Computed values

Calculations on Mg₄PbSiO₈ (space group F4̄3m, no. 216) ((111) biaxial strain, ε = +2%) with DFT-PBEsol yield a lattice constant a of 8.519 Å, a density of 4.950 g/cm³, a mean distance to the nearest neighbour of 1.905 Å, a shortest distance from Mg to its first shell of neighbours of 2.003 Å, a longest distance from Mg to its first shell of neighbours of 2.236 Å and a strain normal to the (111) plane of -1.464 %.

Calculations on a free-standing 2D crystal of TiSnTeSSe₂ with DFT-PBE yield a lattice constant a of 7.479 Å, a lattice constant b of 7.601 Å, a mean distance to the nearest neighbour of 2.572 Å, a height between the outermost atoms of 3.671 Å, a shortest distance from Ti to its first shell of neighbours of 2.321 Å and a longest distance from Ti to its first shell of neighbours of 2.922 Å.

Calculations on Ga₃Al₂N₂As₃ (space group R3m, no. 160) with DFT-PBE yield a lattice constant a of 3.709 Å, a lattice constant c of 46.22 Å, a density of 4.668 g/cm³, a mean distance to the nearest neighbour of 2.194 Å, a shortest distance from Al to its first shell of neighbours of 2.190 Å and a longest distance from Al to its first shell of neighbours of 2.452 Å.

Calculations on Hf₃Zr intermetallic (space group Pmm2, no. 25) (external pressure of 0.5 GPa) with DFT-PBEsol yield a lattice constant a of 3.167 Å, a lattice constant b of 5.016 Å, a lattice constant c of 5.473 Å, a density of 11.97 g/cm³, a mean distance to the nearest neighbour of 3.100 Å and a shortest distance from Hf to its first shell of neighbours of 3.098 Å.

With DFT-PBEsol, we obtain for cubic SrTiO3 (space group Pm-3m) (-1% biaxial strain in the (111) plane) a lattice constant a of 3.879 Å, a density of 5.222 g/cm³, a mean distance to the nearest neighbour of 2.097 Å, a shortest distance from Sr to its first shell of neighbours of 2.727 Å, a longest distance from Sr to its first shell of neighbours of 2.758 Å and a strain normal to the (111) plane of 0.668 %. Experiment gives unstrained SrTiO3 (Pm-3m) a density of 5.13 g/cm³ (synthetic). Experiment gives unstrained SrTiO3 (cubic, Pm-3m) a = 3.9 Å.

With DFT-PBEsol, we obtain for SrCdF4 (space group R-3m) (at 8 GPa) a lattice constant a of 3.856 Å, a lattice constant c of 18.81 Å, a density of 5.678 g/cm³, a mean distance to the nearest neighbour of 2.309 Å, a shortest distance from Sr to its first shell of neighbours of 2.390 Å and a longest distance from Sr to its first shell of neighbours of 2.437 Å.

With DFT-PBE, we obtain for Sr₅Al₉ intermetallic (space group R3̄m, no. 166) ((0001) biaxial strain, ε = +2%) a lattice constant a of 5.983 Å, a lattice constant c of 35.44 Å, a density of 3.087 g/cm³, a mean distance to the nearest neighbour of 2.982 Å, a shortest distance from Al to its first shell of neighbours of 2.717 Å and a longest distance from Al to its first shell of neighbours of 3.487 Å. Experiment gives unstrained Sr5Al9 (R-3m) a = 5.881, c = 35.71 Å (diffraction).

With DFT-PBE, we obtain for Ti₃Hf₂C₂N₃ (space group I4/mmm, no. 139) a lattice constant a of 3.155 Å, a lattice constant c of 21.89 Å, a density of 8.638 g/cm³, a mean distance to the nearest neighbour of 2.130 Å, a shortest distance from C to its first shell of neighbours of 2.160 Å and a longest distance from C to its first shell of neighbours of 2.384 Å.

Calculations on Sr₂NF (space group R3̄m, no. 166) with DFT-PBE yield a lattice constant a of 3.795 Å, a lattice constant c of 18.74 Å, a density of 4.440 g/cm³ and a mean distance to the nearest neighbour of 2.641 Å.

Calculations on a free-standing 2D crystal of Ge₂S₂TeSe with DFT (LDA) yield a lattice constant a of 3.374 Å, a lattice constant b of 6.240 Å, a mean distance to the nearest neighbour of 2.450 Å, a height between the outermost atoms of 3.280 Å, a shortest distance from Ge to its first shell of neighbours of 2.349 Å and a longest distance from Ge to its first shell of neighbours of 2.719 Å.

With DFT-PBE, we obtain for CuAl2-type CrSb₂ (space group I4/mcm, no. 140) (NM calculation) a lattice constant a of 6.465 Å, a lattice constant c of 5.597 Å, a density of 8.389 g/cm³ and a mean distance to the nearest neighbour of 2.801 Å. Experiment gives CrSb2 (loellingite, Pnnm) a density of 7.24 g/cm³.

With DFT-PBEsol, we obtain for silver indium tin antimonide (Ag₅InSnSb) (space group Pmm2, no. 25) ((001) biaxial strain, ε = +1.5%) (remark: doubtful) a lattice constant a of 4.912 Å, a lattice constant b of 6.274 Å and a longest distance from Sn to its first shell of neighbours of 3.137 Å.

Calculations on NaLaZr2O6 (space group P4/mmm) (at 9 GPa) with DFT-PBE (remark: doubtful) yield a lattice constant a of 4.025 Å, a lattice constant c of 8.243 Å, a mean distance to the nearest neighbour of 2.184 Å and a mean distance from the Zr site to its 6 nearest neighbours of 2.044 Å.

With DFT-PBEsol, we obtain for magnesium cadmium zinc oxide (MgCd₂ZnO₄) (space group Cm, no. 8) (-2.25% [100] uniaxial strain) a lattice constant a of 12.36 Å, a lattice constant b of 3.418 Å, a lattice constant c of 5.826 Å, a density of 5.689 g/cm³, a mean distance to the nearest neighbour of 2.015 Å and a shortest distance from Mg to its first shell of neighbours of 1.944 Å.

With DFT-PBEsol, we obtain for 27R-SiC (space group R3m) a lattice constant a of 3.080 Å, a lattice constant c of 68.03 Å, a density of 3.216 g/cm³, a mean distance to the nearest neighbour of 1.886 Å and a shortest distance from Si to another atom of 1.885 Å. In the lab, it shows a = 3.08, c = 68 Å (27R) and a density of 3.21 g/cm³ (27R).

With DFT-r2SCAN, we obtain for PdHgPb₄ intermetallic (space group I422, no. 97) (-2% [001] uniaxial strain) a lattice constant a of 7.503 Å, a lattice constant c of 5.611 Å, a density of 11.94 g/cm³, a mean distance to the nearest neighbour of 3.037 Å, a shortest distance from Pd to its first shell of neighbours of 2.805 Å and a longest distance from Pd to its first shell of neighbours of 3.153 Å.